| Crystal | Symmetry | System | Functional | Remark | Result | experiment |
|---|---|---|---|---|---|---|
| N2 Pb1 Si1 | P3m1, No. 156 | - | MACE-MPA-0+D3(BJ) (machine-learned potential) | - | volume 15.9 Å^3/atom | - |
| Ba1 H6 Li1 Ti1 | F-43m, No. 216 | - | PET-OMat-S (machine-learned potential) | - | lowest zone-centre optic mode frequency (negative when imaginary) 145.5 1/cm | - |
| Mo2 S7 Se1 W2 | Cm, No. 8 | -2.4% biaxial strain in the (100) plane | PBE+D3(BJ) | - | hole effective mass mh* harmonically averaged over directions 0.846 m_e; strain-induced change in total energy 18.90 meV/atom; mean biaxial stress (tension positive) -7.427 GPa | - |
| Pb1 Se2 Te2 Zn3 | Pm, No. 6 | - | LDA | - | calculated minimum direct energy gap 1.003 eV | - |
| ReFeAs | P-62m | - | r2SCAN | - | net spin moment 0.36 μB/atom | - |
| rhombohedral Sb | - | +1% biaxial strain in the (0001) plane | PBE+D3 | without LO-TO splitting | highest optical phonon frequency at Γ 142 1/cm | unstrained Sb (R-3m): highest zone-centre phonon = 150.8 cm⁻¹ (single crystal, 290 K, femtosecond pump-probe reflectivity) |
| Sr2MnCoO6 | Fm-3m | - | r2SCAN | - | mean density of states in a window of roughly ±0.2 eV centred on EF 0.450 states/eV per atom; spin polarization around the Fermi energy -46.63 %; maximum spin magnetic moment on a single atom 2.998 Bohr magnetons | - |
| HfPtS2Se2 | Pm | +4.5% shear strain between [010] and [100] | PBE+D3(BJ) | without LO-TO splitting | highest optical phonon frequency at Γ 329 1/cm | - |
| Ag1 Nb1 O3 | Cmcm, No. 63 | +1% uniaxial strain along [001], other dimensions held | PET-OMAD-S (machine-learned potential) | - | strain-induced change in total energy 1.228 meV/atom; uniaxial stress (+ tensile, − compressive) 3.278 GPa | - |
| Pt2 Se6 Ti1 | P-3m1, No. 164 | +1.2% biaxial strain in the (0001) plane | PBE+D3(BJ) | - | mean density of states in a window of roughly ±0.2 eV centred on EF 0.292 states/eV per atom; strain-induced change in total energy 2.942 meV/atom; mean biaxial stress (tension positive) 1.906 GPa | - |
| C3 Si2 | R3m, No. 160 | - | rev-vdW-DF2 | - | volume 9.6 Å^3/atom | - |
| Hf1 O4 V1 | P21, No. 4 | - | PBEsol | doubtful | maximum spin magnetic moment on a single atom 0.775 Bohr magnetons | - |
| Co1 Ir1 Ni1 Si6 | I4mm, No. 107 | +3% biaxial strain in the (001) plane | PBE | - | volume 14.3 Å^3/atom | - |
| Nb1 Sc1 Se2 Te2 | P-6m2, No. 187 | on the lattice of YNbSe2Te2 | r2SCAN+D3(BJ) | - | mean density of states in a window of roughly ±0.2 eV centred on EF 0.968 states/eV per atom | - |
| hcp Re | P63/mmc | - | SevenNet-l3i5 (machine-learned potential) | - | volume 15.1 Å^3/atom | volume = 14.71 Å³/atom (diffraction) |
| CdZnSSe | Pmm2 | +1.2% uniaxial strain along [010] | Stillinger-Weber (force field) | - | volume 23.9 Å^3/atom | - |